Calculated properties

r2SCAN run on Hg2SO4 [P2/c, monoclinic] finished: highest zone-centre vibrational wavenumber excluding the longitudinal-optical (LO) shift = 1193 cm⁻¹, scattering efficiency S of the strongest band at Raman shifts from 120 to 400 cm⁻¹ = 349.5 10⁻⁹ per cm and steradian, total Raman scattering efficiency in the 120–400 cm⁻¹ range (excluding LO modes) = 787.6 10⁻⁹ per cm and steradian, fraction of the full spectrum's integrated Raman intensity due to the strongest line from 120 to 400 cm⁻¹ = 26 %
r2SCAN+rVV10 run on TlSnF5 [P4/m, tetragonal] finished: highest zone-centre vibrational wavenumber excluding the longitudinal-optical (LO) shift = 585 cm⁻¹, Raman shift of the strongest line from 120 to 400 cm⁻¹ = 150 cm⁻¹, scattering efficiency S of the strongest band at Raman shifts from 120 to 400 cm⁻¹ = 84.8 10⁻⁹ per cm and steradian, total Raman scattering efficiency in the 120–400 cm⁻¹ range (excluding LO modes) = 94.4 10⁻⁹ per cm and steradian, fraction of the full spectrum's integrated Raman intensity due to the strongest line from 120 to 400 cm⁻¹ = 35 %
r2SCAN+rVV10 run on alpha-PbSnF4 finished: highest zone-centre vibrational wavenumber excluding the longitudinal-optical (LO) shift = 438 cm⁻¹, Raman shift of the strongest line from 120 to 400 cm⁻¹ = 147 cm⁻¹, scattering efficiency S of the strongest band at Raman shifts from 120 to 400 cm⁻¹ = 99.5 10⁻⁹ per cm and steradian, total Raman scattering efficiency in the 120–400 cm⁻¹ range (excluding LO modes) = 151.6 10⁻⁹ per cm and steradian, fraction of the full spectrum's integrated Raman intensity due to the strongest line from 120 to 400 cm⁻¹ = 26 %
r2SCAN run on SrCu2P2 [I4/mmm, tetragonal] finished: highest zone-centre vibrational wavenumber excluding the longitudinal-optical (LO) shift = 301 cm⁻¹, wavenumber of the softest optical phonon = -41 cm⁻¹
r2SCAN+rVV10 run on Li3NbS4 [P-43m, cubic] finished: highest zone-centre vibrational wavenumber excluding the longitudinal-optical (LO) shift = 491 cm⁻¹, Raman shift of the strongest line from 120 to 400 cm⁻¹ = 204 cm⁻¹, scattering efficiency S of the strongest band at Raman shifts from 120 to 400 cm⁻¹ = 397.6 10⁻⁹ per cm and steradian, total Raman scattering efficiency in the 120–400 cm⁻¹ range (excluding LO modes) = 489.6 10⁻⁹ per cm and steradian, fraction of the full spectrum's integrated Raman intensity due to the strongest line from 120 to 400 cm⁻¹ = 52 %
r2SCAN run on Li2WO4 [P2/c] finished: highest zone-centre vibrational wavenumber excluding the longitudinal-optical (LO) shift = 890 cm⁻¹
r2SCAN run on Li2MgSi [P-6m2, hexagonal] finished: highest zone-centre vibrational wavenumber excluding the longitudinal-optical (LO) shift = 434 cm⁻¹, wavenumber of the softest optical phonon = 120 cm⁻¹, RMS phonon frequency = 284 cm⁻¹
r2SCAN+rVV10 run on BaAu2Sb2 [P21/m] finished: highest zone-centre vibrational wavenumber excluding the longitudinal-optical (LO) shift = 160 cm⁻¹, wavenumber of the softest optical phonon = 38 cm⁻¹, ν(Ba) for oscillation in unison with its own images = 79 cm⁻¹
r2SCAN+rVV10 run on Tl2SiF6 [Fm-3m] finished: highest zone-centre vibrational wavenumber excluding the longitudinal-optical (LO) shift = 715 cm⁻¹, Raman shift of the strongest line from 120 to 400 cm⁻¹ = 381 cm⁻¹, scattering efficiency S of the strongest band at Raman shifts from 120 to 400 cm⁻¹ = 3.7 10⁻⁹ per cm and steradian, total Raman scattering efficiency in the 120–400 cm⁻¹ range (excluding LO modes) = 3.7 10⁻⁹ per cm and steradian, fraction of the full spectrum's integrated Raman intensity due to the strongest line from 120 to 400 cm⁻¹ = 3 %; vs experiment: highest zone-centre phonon 690 cm⁻¹ (powder, ATR infrared spectroscopy)
r2SCAN run on KC2N2I [C2/m, monoclinic] finished: highest zone-centre vibrational wavenumber excluding the longitudinal-optical (LO) shift = 2179 cm⁻¹, Raman shift of the strongest line from 120 to 400 cm⁻¹ = 347 cm⁻¹, scattering efficiency S of the strongest band at Raman shifts from 120 to 400 cm⁻¹ = 70.8 10⁻⁹ per cm and steradian, total Raman scattering efficiency in the 120–400 cm⁻¹ range (excluding LO modes) = 95.5 10⁻⁹ per cm and steradian, fraction of the full spectrum's integrated Raman intensity due to the strongest line from 120 to 400 cm⁻¹ = 13 %
r2SCAN+rVV10 run on calcite-type AlBO3 finished: highest zone-centre vibrational wavenumber excluding the longitudinal-optical (LO) shift = 1268 cm⁻¹, Raman shift of the strongest line from 120 to 400 cm⁻¹ = 326 cm⁻¹, scattering efficiency S of the strongest band at Raman shifts from 120 to 400 cm⁻¹ = 0.5 10⁻⁹ per cm and steradian, total Raman scattering efficiency in the 120–400 cm⁻¹ range (excluding LO modes) = 0.5 10⁻⁹ per cm and steradian, fraction of the full spectrum's integrated Raman intensity due to the strongest line from 120 to 400 cm⁻¹ = 3 %
r2SCAN+rVV10 run on BaSnF6 [R-3] finished: highest zone-centre vibrational wavenumber excluding the longitudinal-optical (LO) shift = 578 cm⁻¹, Raman shift of the strongest line from 120 to 400 cm⁻¹ = 253 cm⁻¹, scattering efficiency S of the strongest band at Raman shifts from 120 to 400 cm⁻¹ = 19.4 10⁻⁹ per cm and steradian, total Raman scattering efficiency in the 120–400 cm⁻¹ range (excluding LO modes) = 41.8 10⁻⁹ per cm and steradian, fraction of the full spectrum's integrated Raman intensity due to the strongest line from 120 to 400 cm⁻¹ = 18 %
r2SCAN run on matlockite PbClF finished: highest zone-centre vibrational wavenumber excluding the longitudinal-optical (LO) shift = 293 cm⁻¹, Raman shift of the strongest line from 120 to 400 cm⁻¹ = 163 cm⁻¹, scattering efficiency S of the strongest band at Raman shifts from 120 to 400 cm⁻¹ = 174.6 10⁻⁹ per cm and steradian, total Raman scattering efficiency in the 120–400 cm⁻¹ range (excluding LO modes) = 388.0 10⁻⁹ per cm and steradian, fraction of the full spectrum's integrated Raman intensity due to the strongest line from 120 to 400 cm⁻¹ = 38 %
r2SCAN run on CaPtH6 [F-43m] finished: highest zone-centre vibrational wavenumber excluding the longitudinal-optical (LO) shift = 2168 cm⁻¹, wavenumber of the softest optical phonon = 166 cm⁻¹, ν(H) for oscillation in unison with its own images = 1323 cm⁻¹
r2SCAN run on K2LiCoH6 [P-3m1, trigonal] finished: highest zone-centre vibrational wavenumber excluding the longitudinal-optical (LO) shift = 1755 cm⁻¹, wavenumber of the most intense infrared absorption band = 1538 cm⁻¹, fraction of the total IR intensity in the strongest line = 52 %, band strength A of the most intense infrared absorption = 3763 km/mol per formula unit, total integrated infrared absorption intensity per unit volume = 57.54 km/mol per Å³
r2SCAN run on Sc2Ti2O7 [C2/m] finished: highest zone-centre vibrational wavenumber excluding the longitudinal-optical (LO) shift = 886 cm⁻¹, Raman shift of the strongest line from 120 to 400 cm⁻¹ = 333 cm⁻¹, scattering efficiency S of the strongest band at Raman shifts from 120 to 400 cm⁻¹ = 171.2 10⁻⁹ per cm and steradian, total Raman scattering efficiency in the 120–400 cm⁻¹ range (excluding LO modes) = 574.5 10⁻⁹ per cm and steradian, fraction of the full spectrum's integrated Raman intensity due to the strongest line from 120 to 400 cm⁻¹ = 16 %